Computed values

We ran r2SCAN+rVV10 on the (100) facet of Sc₂Ni intermetallic (Fd3̄m) (spin-unpolarized) and found that its work function Φ is 3.41 eV.
We ran PBEsol on the (105) facet of Tc₂Al intermetallic (I4/mmm) and found that its γ_surf is 3.06 J m⁻².
We ran r2SCAN on rubidium aluminum antimonide (Rb₆AlSb₃) (P2₁/m) and found that its V/N is 41.0 Å^3/atom. As measured, it has a volume of 40.44 Å³/atom (diffraction).
When La2Rh6B (Fm-3m) is calculated with r2SCAN, the intrinsic London penetration depth from r²SCAN, with any correction for spin-orbit coupling is 43 nm, the ξ_0 (clean limit, r2SCAN + any SOC correction) is 2230 nm, the λ_ep⟨(ħω)²⟩ in r²SCAN, including any correction for spin–orbit coupling is 132 meV² and the ω_log is 14.5 meV.
When Tb4GeSi3 (Pmm2) is calculated with r2SCAN, the formation energy per atom is -0.92 eV per atom.
When ZnInGaTe4 (I-4) is calculated with phonons at Γ and the response to a field (r2SCAN), the relative permittivity ε_r (static, AMSET input) is 11.7 and the effective polar optical phonon energy ħω_po is 22 meV.
We ran r2SCAN+rVV10, harmonic on Mg3CdTe4 (P-4m2) and found that its ω_min at cell-doubling q-points (r2SCAN, negative if imaginary) is 23 cm-1, its ω_max(Γ) (r2SCAN, no LO-TO splitting) is 286 cm-1, its lowest zone-center optical phonon frequency from r2SCAN (imaginary modes shown as negative) is 36 cm-1, its ⟨ω_ph⟩ (r2SCAN) is 146 cm-1, its zero-point energy E_ZP from r2SCAN phonons is 27.1 meV atom⁻¹ and its upper-to-lower edge frequency ratio of the lowest phonon band gap (r2SCAN, 1 if no gap) is 1.09.
We ran HSE06, on the structure from r2SCAN+U on Ba₂CoSi₂O₇ (P4̄2₁m) and found that its optical permittivity ε_opt is 2.88.
When PbSnTeSe (R3m) is calculated with HSE06+D3, of the electrons alone, at long wavelengths, the optical birefringence is 0.096 and the refractive index (RI) is 5.360.
We ran r2SCAN+rVV10, without spin-orbit coupling, over all directions on RbCdGeAs2 (P-1) and found that its m_e* is 0.46 m_e.
When MnNi₆Zn intermetallic (Fm3̄m) is calculated with r2SCAN, the net magnetization is 0.81 μB per atom.
We ran anisotropic Eliashberg theory in r2SCAN on rock-salt lanthanum monoselenide and found that its anisotropic Eliashberg T_c (r2SCAN, with any spin-orbit correction) is 0.7 K.
When RuIr₂ intermetallic (P3̄m1) is calculated with the Boltzmann equation for a metal (r2SCAN, scaled by Ziman's formula, with PBEsol's spin-orbit correction), the ρ_ph(77 K) from Ziman's formula (r2SCAN, with any SOC correction) is 1.10 μΩ-cm.
We ran G0W0@r2SCAN on scandium hafnium nitride (Sc₄HfN₅) (R3̄m) (start: r²SCAN) and found that its G0W0 electron lifetime at 2 eV is 5.9 fs, its inelastic mean free path (IMFP) of 2 eV electrons from G₀W₀ is 4.5 nm and its inelastic mean free path (IMFP) of 5 eV electrons from G₀W₀ is 0.8 nm.
When yttrium germanide (Y₄Ge₃) (I4̄3d) is calculated with r2SCAN, the crystallographic density D_x is 5.50 g/cc, the energy relative to competing phases is -33 meV atom⁻¹, the cohesive energy per atom is 5.03 eV per atom and the D(E_F) is 0.05 per eV per atom.
When manganese aluminum silicide (MnAl₂Si) (P6₃/mmc) is calculated with r2SCAN, the solar absorptance of a flat surface is 56 %, the luminous transmittance in daylight (10 nm film) is 40 %, the plasmonic quality factor −ε_1/ε_2 at 633 nm is 0.00, the reflectance (633 nm) is 37 %, the ⟨ε_2^inter⟩ (λ = 800–2500 nm) is 20.5 and the average 700–1350 nm optical absorption per particle volume for a small spherical nanoparticle in water is 6.04 μm² per μm³.
When SrGdBi intermetallic (P4/nmm) is calculated with r2SCAN+rVV10, the formation energy per atom is -0.91 eV per atom.
We ran Boltzmann equation in r2SCAN, with Li's mass set to 63.5 on beta-NaFeO2-type lithium thiogallate (temperature: 300, mass of: Li, mass: 63.5) and found that its coherence fraction κ_C/(κ_P + κ_C) at 300 K from r2SCAN BTE calculations with one element's mass modified is 2.39 %, its 4-phonon to total scattering rate ratio τ_4ph⁻¹/τ_tot⁻¹ for heat-carrying modes with one element's mass rescaled (phonon BTE, r2SCAN, 300 K) is 9.9 %, its Λ_50 at 300 K (phonon BTE, r2SCAN, mass of one element changed) is 122.0 nm, its a-axis lattice thermal conductivity κ_lat at 300 K with mass substitution on one element (r2SCAN, phonon BTE) is 6.22 W/mK, its b-direction κ_ph at 300 K from the Peierls–Boltzmann equation at the r²SCAN level, with one element assigned a different atomic mass is 6.01 W/mK and its κ_L along c at 300 K (r2SCAN BTE, mass of one atomic species changed) is 6.86 W/mK.
When tetradymite (Bi₂Te₂S) (R3̄m) is calculated with HSE06, the calculated direct band gap is 0.66 eV. Experimentally, it has a band gap of 0.22 eV (polycrystal, from the Seebeck coefficient against temperature).
We ran r2SCAN on RbYO2 (R-3m) and found that its V/N is 17.1 Å^3/atom.
We ran r2SCAN+rVV10 on C (Immm) and found that its K_0 is 47 GPa. When C (diamond, Fd-3m) is measured, the bulk modulus is 442 GPa.
When Ca2YW2O8(AsO4) (I41/a) is calculated with r2SCAN+rVV10, the rigidity modulus is 46 GPa and the modulus of elasticity is 122 GPa.
When the (111) facet of SnH₆S₂Cl₆ (P2₁3) is calculated with r2SCAN+rVV10, the γ_surf is 0.12 J m⁻².
When indium gallium selenide (InGa₃Se₄) (P6₃mc) is calculated with r2SCAN, the V/N is 26.9 Å^3/atom.
We ran r2SCAN on calcium nickel aluminum germanide (Ca₂NiAl₄Ge₂) (I4/mmm) and found that its V/N is 18.9 Å^3/atom.
When ZnNiGeO₄ (P4₁22) is calculated with Boltzmann equation in r2SCAN+U, the κ_C/(κ_P + κ_C) at T = 300 K (r2SCAN+U phonon BTE) is 2.50 % and the mode-averaged phonon linewidth normalized by frequency at 300 K in r2SCAN with a Hubbard U correction is 1.1 %.
We ran HSE06+D3 on K₂Se₂O₇ (C2/c) and found that its calculated direct band gap is 5.64 eV, its crystallographic density D_x is 3.28 g/cc and its energy relative to competing phases is -24 meV atom⁻¹.
When BaSb₂B₂O₇ (R32) is calculated with HSE06, the calculated direct band gap is 4.15 eV and the calculated band gap with SOC is 3.58 eV.
When Zr₄GeSb₃ (Pm3̄m) is calculated with r2SCAN, the rigidity modulus is 50 GPa and the modulus of elasticity is 130 GPa.
When potassium manganese bromide (K₂MnBr₅) (I4mm) is calculated with r2SCAN+rVV10, the formation energy per atom is -1.45 eV per atom.
When Pd₂BiPo (P6̄m2) is calculated with r2SCAN, the crystallographic density D_x is 11.33 g/cc, the energy relative to competing phases is -13 meV atom⁻¹, the cohesive energy per atom is 3.45 eV per atom and the D(E_F) is 0.46 per eV per atom.
When Ge₂TeSe (R3̄m) is calculated with HSE06, the calculated direct band gap is 0.48 eV.